DFT results

Compound; Symmetry; Theory; Result; experiment
Ba₄NaSb₃O₁₂; Im3̄m; HSE06+D3; calculated VBM–CBM gap 3.94 eV; -
rynersonite (Ta₂CaO₆); -; LDA; volume per atom 11.9 Å³/atom; volume 12.41 Å³/atom (diffraction)
dolerophanite (Cu₂O₅S); -; HSE06+D3; Cu spin moment 0.75 μ_B; ordered moment 0.86 μB (monoclinic dolerophanite, for Cu, 1.5 K, neutron powder diffraction)
L21 GaTiNi₂; -; r2SCAN+D3; magnetization M 0.00 μB per atom; -